rev-vdW-DF2 run on LaSc4AlN6 (lanthanum scandium aluminum nitride) (C2/m, monoclinic) finished: computed band gap = 0.3 eV
DFT (PBE) run on RuCoNiCu (I-4m2), (100) surface, 7.1 Å film (remark: doubtful: it includes the strain energy of another functional's geometry) finished: surface energy = 2.3 J/m2
DFT (PBEsol) run on Mn-Zn-Al compound Mn2ZnAl (P4/mmm, tetragonal), (110) facet, thickness t = 5.7 Å finished: mean distance to the nearest neighbour = 2.560 Å, distance between the film's outermost nuclei = 4.071 Å, shortest distance between two atoms = 2.538 Å
PBEsol+D3 run on In4AlAs3PSb (P1) finished: computed band gap = 0.3 eV
DFT (PBE) run on rhombohedral LaFeO3 finished: volume = 12 Å³/atom [measured: LaFeO3 (Pnma): volume = 12.10 Å³/atom (50 K, diffraction)]
DFT (PBEsol) run on Nb-Mo compound NbMo (Cmmm, orthorhombic), (010) facet, thickness t = 11.4 Å finished: work function = 4.6 eV
DFT (r2SCAN) run on NiNbO4 (nickel niobium oxide) (P2/c, monoclinic), (001) facet, thickness t = 5.0 Å finished: ionization potential = 7.0 eV
MACE-MPA-0 (machine-learned potential) run on SrCaCd4Sb4 (strontium calcium cadmium antimonide) (C2/m, monoclinic) finished: bulk modulus = 39 GPa
DFT (LDA) run on Ge3HfSi2N8 (C2, monoclinic) (remark: doubtful: the cell and its end members may not have kept one structure) finished: energy of mixing from Ge3Si3N8 and Ge3Hf3N8 in the C2 structure = 39.59 meV/atom
DFT (PBEsol) run on La2GaAl2As (lanthanum gallium aluminum arsenide) (Imm2, orthorhombic), (010) facet, thickness t = 6.5 Å finished: mean distance to the nearest neighbour = 2.701 Å, distance between the film's outermost nuclei = 4.700 Å, shortest distance between two atoms = 2.400 Å
DFT (PBE) run on Li-Ni-Cd-In compound LiNiCdIn (F-43m, cubic), (110) facet, thickness t = 4.5 Å finished: work function = 3.8 eV
PET-OMat-S (machine-learned potential) run on Ti-Cu-Al compound TiCuAl (P3m1, trigonal), (11-20) facet, thickness t = 6.9 Å finished: surface energy = 1.4 J/m2
LDA (VWN) run on CaFCl (P3m1, trigonal) finished: hole mass (harmonic mean over directions) = 2.177 m_e
DFT (r2SCAN) run on Sb4Se3Te3, Cl substituting for Te (site 3 of 3) in a sheet, 1 in 6 finished: substitution energy = -0.1 eV
SevenNet-0 (machine-learned potential) run on In4GaAlN6 (indium gallium aluminum nitride) (P3m1, trigonal), neutral Ga-on-In antisite defect (Ga_In) (site 4 of 4), 36-atom supercell, referenced to the pure elements finished: formation energy = -1.1 eV
DFT (PBEsol) run on high-temperature tetragonal NbPO5 (remark: doubtful) finished: hole mass (harmonic mean over directions) = 1.975 m_e
DFT (LDA) run on NaBiS2 (sodium bismuth sulfide) (R-3m, rhombohedral), (11-20) facet, thickness t = 8.0 Å finished: electron affinity = 3.3 eV
HSE06@PBE run on Sb2SeTe2 (R3m), sheet, 3 layers finished: computed band gap = 0.3 eV [measured: bulk Sb2SeTe2 (alloy, R-3m): band gap = 0.38 eV (4.2 K, infrared transmission)]
DFT (PBE) run on Ga2CO (P3m1), (11-20) surface, 8.3 Å film finished: mean distance to the nearest neighbour = 1.946 Å, distance between the film's outermost nuclei = 7.023 Å, shortest distance between two atoms = 1.902 Å
revPBE run on PbGeSi14 (P-42m, tetragonal), neutral interstitial Pb (Pb_i), 32-atom supercell, referenced to the pure elements (remark: doubtful: it includes the strain energy of another functional's geometry) finished: formation energy = 4.5 eV
DFT (PBE) run on GeHfSiO6 (P2, monoclinic) (remark: doubtful) finished: hole mass (harmonic mean over directions) = 2.671 m_e
DFT (PBEsol) run on Ga2AlN3 (gallium aluminum nitride) (I-4m2, tetragonal) finished: static dielectric constant = 10
DFT (PBE) run on BaPbSn2F8 (barium lead tin fluoride), atomically thin sheet finished: lattice constant a = 4.382 Å, lattice constant b = 7.736 Å, height between the outermost atoms = 6.555 Å
TPSS run on Si (C2/m), (001) surface, 14.1 Å film, hydrogen-capped finished: computed smallest direct gap = 1.040 eV [measured: bulk Si (Fd-3m): smallest direct gap = 3.4 eV (298 K, at Γ)]